{"formula": "MoW2S3Se3", "sg": "Cm", "xc": "optB86b-vdW", "computed minimum direct energy gap [eV]": 1.284}
{"formula": "(1 1 0) ZnO surface", "sg": "F-43m", "case": "6.4 Å thick film", "xc": "TPSS", "computed minimum direct energy gap [eV]": 1.443, "experiment": "bulk ZnO (zinc blende, F-43m): band gap 3.27 eV"}
{"formula": "(1 0 0) VTaO5 surface", "sg": "Pmn2_1", "case": "9.4 Å thick film", "xc": "PBE", "computed minimum direct energy gap [eV]": 1.742}
{"formula": "α-GeSe", "sg": "Pnma", "xc": "HSE06", "computed minimum direct energy gap [eV]": 1.450, "experiment": "smallest direct gap 1.15 eV (single crystal, room-temperature absorption)"}
{"formula": "(1 0 0) AlGa2SbAs2 surface", "sg": "I-4m2", "case": "8.2 Å thick film", "xc": "optB88-vdW", "computed minimum direct energy gap [eV]": 0.799}
{"formula": "(1 0 0) rutile TiO2 surface", "sg": "P4_2/mnm", "case": "13.9 Å thick film", "xc": "PBE", "computed minimum direct energy gap [eV]": 2.207, "experiment": "bulk TiO2 (rutile, P42/mnm): smallest direct gap 3.2 eV"}
{"formula": "6H-ZnS", "sg": "P63mc", "xc": "HSE06@PBE", "computed minimum direct energy gap [eV]": 3.433, "experiment": "band gap 3.84 eV (6H)"}
{"formula": "(1 0 0) SnSi2Ge3 surface", "sg": "I-4m2", "case": "film thickness: 4.1 Å, termination: H", "xc": "HSE06@PBE", "computed minimum direct energy gap [eV]": 2.089}
{"formula": "(11-20) HgCdSSe surface", "sg": "R3m", "case": "8.4 Å thick film", "xc": "HSEsol", "computed minimum direct energy gap [eV]": 1.892}
{"formula": "(0 1 0) BiAgS surface", "sg": "Pnma", "case": "6.6 Å thick film", "xc": "HSEsol", "computed minimum direct energy gap [eV]": 1.271}
{"formula": "ThTe2I2", "sg": "C2/m", "xc": "HSE06", "computed minimum direct energy gap [eV]": 1.535}
{"formula": "Al2In2S5O", "sg": "C2", "xc": "HSE06@PBE", "computed minimum direct energy gap [eV]": 1.705}
{"formula": "(1 0 0) TiHfO4 surface", "sg": "P2_1", "case": "14.8 Å thick film", "xc": "HSE06", "computed minimum direct energy gap [eV]": 3.817}
{"formula": "CdI2-type MgBr2", "case": "free-standing 2D crystal, N = 2 layers", "xc": "HSE06", "computed minimum direct energy gap [eV]": 5.900, "experiment": "bulk MgBr2 (P-3m1): band gap 8.2 eV"}
{"formula": "Ruddlesden-Popper Ba2PbO4", "sg": "I4/mmm", "xc": "PBE0@PBE", "computed minimum direct energy gap [eV]": 3.774}
{"formula": "(1 1 0) GaAs surface", "case": "6.1 Å thick film", "xc": "LDA", "computed minimum direct energy gap [eV]": 0.942, "experiment": "bulk GaAs (cubic, F-43m): band gap 1.4 eV (298 K)"}
{"formula": "(11-20) AlN surface", "case": "4.7 Å thick film", "xc": "HSE06@PBE", "computed minimum direct energy gap [eV]": 3.286, "experiment": "bulk AlN (wurtzite, P63mc): band gap 6.28 eV (300 K)"}
{"formula": "(0 1 0) TlAgSe surface", "sg": "Pnma", "case": "11.5 Å thick film", "xc": "r2SCAN", "computed minimum direct energy gap [eV]": 1.394}
{"formula": "(1 0 0) GaTlSe2 surface", "sg": "I4/mcm", "case": "11.7 Å thick film", "xc": "LDA", "computed minimum direct energy gap [eV]": 0.489}
{"formula": "(0 0 1) rock-salt LiCl surface", "sg": "Fm-3m", "case": "7.7 Å thick film", "xc": "HSE06", "computed minimum direct energy gap [eV]": 7.045, "experiment": "bulk LiCl (Fm-3m): band gap 9.4 eV"}
{"formula": "(11-20) Cd3SSeTe surface", "sg": "P3m1", "case": "6.6 Å thick film", "xc": "PBE+D3(BJ)", "computed minimum direct energy gap [eV]": 1.546}
{"formula": "AuAg3S2", "sg": "R32", "xc": "PBEsol", "computed minimum direct energy gap [eV]": 1.470}
{"formula": "WS2", "sg": "P6_3/mmc", "case": "free-standing 2D crystal, N = 2 layers", "xc": "HSE06", "computed minimum direct energy gap [eV]": 2.401, "experiment": "bulk WS2 (P63/mmc): smallest direct gap 1.98 eV (300 K, A exciton transition energy, exciton binding not added)"}
{"formula": "ScGaO3", "sg": "C2/m", "xc": "HSE06", "computed minimum direct energy gap [eV]": 5.104}
{"formula": "(1 1 0) SnPbTe2 surface", "sg": "P4/mmm", "case": "6.4 Å thick film", "xc": "HSE06", "computed minimum direct energy gap [eV]": 1.251}
{"formula": "HfSSe", "sg": "C2/m", "case": "free-standing 2D crystal, 1-layer-thick film", "xc": "HSE06@PBE", "computed minimum direct energy gap [eV]": 1.640}
{"formula": "(1 0 0) Ga5P4As surface", "sg": "Imm2", "case": "7.9 Å thick film", "xc": "HSE06@PBE", "computed minimum direct energy gap [eV]": 1.910, "experiment": "GaP0.8As0.2 (alloy, F-43m): smallest direct gap 2.44 eV (polycrystal, 1e+17 carriers per cm³, 300 K, electroreflectance)"}
{"formula": "(0 0 1) baddeleyite-type TaNO surface", "case": "5.1 Å thick film", "xc": "PBE0@PBE", "computed minimum direct energy gap [eV]": 3.952, "experiment": "bulk TaNO (P21/c): smallest direct gap 2.67 eV (powder, optical)"}
{"formula": "Sb2SeTe2", "sg": "R3m", "case": "free-standing 2D crystal, 1-layer-thick film", "xc": "HSE06", "computed minimum direct energy gap [eV]": 1.236, "experiment": "bulk Sb2SeTe2 (R-3m): band gap 0.34 eV (296 K, optical transmission)"}
{"formula": "(1 1 0) rutile GeO2 surface", "case": "15.9 Å thick film", "xc": "r2SCAN", "computed minimum direct energy gap [eV]": 1.765, "experiment": "bulk GeO2 (rutile, P42/mnm): band gap 4.68 eV"}
{"formula": "Al2SeS", "sg": "R3m", "case": "free-standing 2D crystal, 1-layer-thick film", "xc": "optB88-vdW", "computed minimum direct energy gap [eV]": 2.830}
{"formula": "(1 0 0) SnPbSTe surface", "sg": "Pmmn", "case": "4.4 Å thick film", "xc": "PBEsol", "computed minimum direct energy gap [eV]": 1.085}